{"compound": "Bi2Te3", "system": "nanosheet, -1% biaxial strain in its plane", "method": "DFT-PBEsol", "EA [eV]": 4.3}
{"compound": "Al4PSb2As", "space_group": "Pmm2", "system": "at 4 GPa", "method": "PET-MAD-S 1.6 (machine-learned potential)", "average volume per atom [A^3/atom]": 24}
{"compound": "AuBiTe2", "space_group": "P3m1", "method": "MACE-MPA-0 (machine-learned potential)", "remark": "without LO-TO splitting", "highest Γ-point phonon frequency [1/cm]": 128}
{"compound": "In6N5P", "space_group": "Cm", "method": "GFN1-xTB (tight binding)", "compression modulus [GPa]": 72}
{"compound": "cubic Cs3AlF6", "space_group": "Fm-3m", "system": "-1% uniaxial strain along [111]", "method": "DFT-PBE", "electron band mass [m_e]": 0.44}
{"compound": "EuCuCd4", "space_group": "P-62m", "method": "PBE+U", "average volume per atom [A^3/atom]": 23}
{"compound": "CuPt-ordered InGaSb2", "system": "-2.4% biaxial strain in the (0001) plane", "method": "DFT-PBE", "remark": "without LO-TO splitting", "highest Γ-point phonon frequency [1/cm]": 204}
{"compound": "cubic SrZrO3", "space_group": "Pm-3m", "experiment": "SrZrO3 (Pnma): volume 13.79 Å³/atom (diffraction)", "method": "DFT-PBE", "average volume per atom [A^3/atom]": 15}
{"compound": "ScNbS4", "space_group": "I-4", "method": "DFT-PBEsol", "computed minimum direct band gap [eV]": 2.061}
{"compound": "CePdSn", "space_group": "F-43m", "method": "DFT-PBEsol", "computed minimum direct band gap [eV]": 0.193}
{"compound": "Li2V2O3Te3", "space_group": "R3", "method": "DFT-PBEsol", "volumetric mass density [g/cm^3]": 5.169, "average distance from each atom to its closest neighbor [Å]": 2.188, "cell parameter a [Å]": 5.570, "unit cell dimension c [Å]": 19.60, "average nearest-neighbor distance at the 3-coordinate V site [Å]": 1.876}
{"compound": "hcp Ru", "space_group": "P63/mmc", "method": "DFT-PBE", "DOS near EF (about ±0.2 eV) [states/eV per atom]": 0.844, "⟨vF⟩ [10⁵ m/s]": 6.276}
{"compound": "HfWC", "space_group": "P3m1", "method": "DFT-PBEsol", "ΔEf [eV atom⁻¹]": -0.5}
{"compound": "Pd3AgCoIn", "space_group": "P3m1", "method": "DFT-PBEsol", "average volume per atom [A^3/atom]": 15}
{"compound": "ScTaO4", "space_group": "P21/c", "method": "DFT-PBEsol", "direction-averaged hole mass mh (harmonic mean) [m_e]": 1.862}
{"compound": "PbSrPt2O6", "space_group": "P-6m2", "method": "DFT-r2SCAN", "average volume per atom [A^3/atom]": 14}
{"compound": "BaO6BrCl", "space_group": "Cc", "method": "DFT-PBEsol", "remark": "doubtful", "direction-averaged hole mass mh (harmonic mean) [m_e]": 5.334}
{"compound": "Al2NP", "space_group": "P3m1", "method": "DFT (LDA)", "remark": "doubtful", "C44 [GPa]": 50.59, "isotropic Poisson ratio (VRH)": 0.288, "empirically estimated Vickers hardness [GPa]": 8.942, "vL (polycrystal) [km s⁻¹]": 8.433, "polycrystalline shear wave velocity [km s⁻¹]": 4.598, "Debye temperature from elastic constants [K]": 623.8}
{"compound": "W2MoO9", "space_group": "Cmmm", "method": "DFT-PBE", "average volume per atom [A^3/atom]": 15}
{"compound": "GeSb2STe3", "system": "nanosheet, -3% uniaxial strain in its plane, at right angles to a shortest lattice vector", "method": "DFT-PBE", "electron band mass [m_e]": 0.27}
{"compound": "zinc blende AlAs", "experiment": "highest zone-centre phonon 363 cm⁻¹ (zinc blende, Raman)", "method": "DFT-PBE", "remark": "without LO-TO splitting", "highest Γ-point phonon frequency [1/cm]": 346}
{"compound": "Si-XII", "method": "DFT-PBE", "relative energy ΔE vs. the lonsdaleite-type polymorph [meV per atom]": 148.2}
{"compound": "YNbO4", "space_group": "P21/c", "system": "-1.2% biaxial strain in the (001) plane", "experiment": "unstrained YNbO4 (C2/c): band gap 4.1 eV", "method": "DFT-r2SCAN", "computed minimum direct band gap [eV]": 2.547}
{"compound": "RhNi", "space_group": "R-3m", "method": "WC", "magnetization M [Bohr magnetons per atom]": 0.6}